Sc2FeVO6 (R3, no. 146) ((0001) in-plane biaxial strain of -1.6%) was studied in rMS-RPBEl, where its total magnetic moment per atom equals 0.4 μB/atom.

Within DFT-PBEsol, Nb2RuCo3Si4 (P-4m2, no. 115) (at 15 gigapascals) is found to have a reflectivity R(λ = 589 nm) of 54.63 %, a refractive index at 589 nm of 4.371, an optical extinction coefficient at a wavelength of 589 nm of 3.112, a refractive index at 193 nm of 1.638 and an optical extinction coefficient at a wavelength of 193 nm of 2.035.

Within DFT-r2SCAN, BaCo2Ga5 (Immm, no. 71) is found to have a DOS within ~0.2 eV of EF of 0.520 states/eV per atom.

Within BEEF-vdW, NiSiP2 (P-4m2, no. 115) (C222 ordering) (remark: doubtful: it includes the strain energy of another functional's geometry) is found to have a relative energy E_rel (reference: P-4m2 ordering) of -0.043 meV per atom.

Hg2Cd3Se4Te (Imm2, no. 44) ((100) in-plane biaxial strain of -1%) was studied in SOGGA11, where its calculated Eg equals 0.7 eV.

NiSn (C2/m, no. 12) was studied in DFT-PBEsol, where its bulk elastic modulus equals 132 GPa.

Nb6Pd3Au (Amm2, no. 38) was studied in r2SCAN+SOC, where its cell volume per atom equals 17 Å³/atom.

Within WC, Sc2InGa2N5 (I4mm, no. 107) is found to have a calculated minimum direct band gap of 0.442 eV.

Within DFT-PBEsol, MgTl2CdF6 (P4/mmm) is found to have a cell volume per atom of 15 Å³/atom.

Within PET-OMat-S (machine-learned potential), PdCo3GeSi3 (R3, no. 146) is found to have a frequency of the lowest Γ-point optical mode (negative values denote imaginary frequencies) of 117.4 cm^-1.

Within DFT-PBEsol, YRuPO (P4/nmm, no. 129) ((001) in-plane biaxial strain of -0.5%) is found to have a cell volume per atom of 15 Å³/atom.

In experiments on unstrained TiAl2 (Cmmm), the volume is 16.09 Å³/atom (diffraction). r-TiAl2 ((001) in-plane biaxial strain of +1.5%) was studied in DFT-r2SCAN, where its cell volume per atom equals 16 Å³/atom.